DFT results

D4 AgSbTe2 by r²SCAN -> cell volume per atom 28.4 Å^3/atom [lab value: AgSbTe2 (P4/mmm): volume = 27.91 Å³/atom (293 K, diffraction)]
Lu3Pt2CuIn3 (space group P-62m) by r²SCAN -> K0 108 GPa
Th9CN2 (space group I4/mmm) by GGA-PBE -> cell volume per atom 25.3 Å^3/atom
tetragonal chalcocite (Cu2S) by r2SCANh -> cell volume per atom 14.7 Å^3/atom [lab value: volume = 15.02 Å³/atom (diffraction)]
FeF2 (space group Pbca) by r2SCAN+U -> cell volume per atom 11.3 Å^3/atom [lab value: FeF2 (P42/mnm): volume = 12.16 Å³/atom (diffraction)]
Zn2CoMnO4 (space group Pm) by HSE -> HSE06 band gap 1.22 eV
CsNO2 (space group P21) by r2SCAN+rVV10 -> ρ 3.83 g cm⁻³, energy relative to the most stable decomposition products 3 meV per atom, atomisation energy per atom 3.87 eV per atom [lab value: CsNO2 (cubic, Pm-3m): density = 3.5 g/cm³]
KBaCo2O4 (space group P21) by r2SCAN+U -> site magnetic moment (max.) 2.75 μ_B, saturation magnetization 0.09 T, energy change from FM to the most stable non-FM ordering -120 meV per magnetic atom
CuPN2 (space group R-3m) by r²SCAN -> ΔEf -0.08 eV per atom
CrF4 (space group R-3) by r²SCAN -> cell volume per atom 12.7 Å^3/atom [lab value: CrF4 (C2/c): volume = 12.42 Å³/atom (diffraction)]
TlS (space group R3m) by r²SCAN -> net magnetization 0.00 μ_B/atom
Na2CrF4 (space group P21/c) by r2SCAN+U -> computed energy gap 2.42 eV
CaPoO3 (space group P63) by r²SCAN -> net magnetization 0.00 μ_B/atom
CsVOF3 (space group Pbam) by r2SCAN+U (remark: the magnetic order is undecided) -> site magnetic moment (max.) 0.73 μ_B, saturation magnetization 0.11 T
Cs2SrMgBi2 (space group Ibam) by r2SCAN+rVV10 -> ΔEf -0.76 eV per atom
YCoC2 (space group Cc) by r²SCAN -> ρ 5.96 g cm⁻³, energy relative to the most stable decomposition products -65 meV per atom, atomisation energy per atom 6.41 eV per atom, total DOS at the Fermi energy 0.19 per eV per atom
RbTiMo2O8 (space group P-3m1) by r²SCAN (remark: the magnetic order is undecided) -> site magnetic moment (max.) 0.43 μ_B, saturation magnetization 0.06 T, energy change from FM to the most stable non-FM ordering 0.0 meV per magnetic atom
NbBe3 (space group R-3m) by r²SCAN -> modulus of rigidity (G) 136 GPa, E-modulus 316 GPa
TlBiSeI2 (space group P21/m) by r2SCAN+rVV10 -> ΔEf -0.55 eV per atom
Li4SnO4 (space group P-43m) by r2SCANh -> computed minimum direct band gap 4.39 eV, ρ 3.89 g cm⁻³, energy relative to the most stable decomposition products 89 meV per atom
NaV3Se4 (space group C2/m) by r2SCAN+rVV10 -> ΔEf -1.07 eV per atom
TlB2F7 (space group Pa-3) by r2SCAN0 -> cell volume per atom 15.0 Å^3/atom
Ca5SiAs2 (space group Cmcm) by r²SCAN -> cell volume per atom 27.0 Å^3/atom
Pr3Zn11 (space group Immm) by GGA-PBE -> ρ 7.03 g cm⁻³, total DOS at the Fermi energy 0.51 per eV per atom
Tl3TaS4 (space group P63) by HSE -> computed minimum direct band gap 3.72 eV [lab value: Tl3TaS4 (I-43m): optical gap = 2.6 eV (optical transmittance edge)]
CsCuZn2Se3 (space group Ama2) by r2SCAN+rVV10 -> ΔEf -0.82 eV per atom
TaVH2Se4 (space group Pm) by r2SCAN+rVV10 -> net magnetization 0.00 μ_B/atom
BaGa2As2 (space group R-3m) by GGA-PBE -> cell volume per atom 26.8 Å^3/atom [lab value: BaGa2As2 (P21/c): volume = 25.62 Å³/atom (200 K, diffraction)]
Na3SbF6 (space group C2/m) by r²SCAN -> cell volume per atom 15.1 Å^3/atom
Gd6ZnAl3 (space group Cmm2) by GGA-PBE -> computed energy gap 0.00 eV
BaB2Se4 (space group Cccm) by GGA-PBE -> cell volume per atom 25.4 Å^3/atom
Cu2MgO4 (space group Fd-3m) by r2SCAN+rVV10 -> cell volume per atom 10.1 Å^3/atom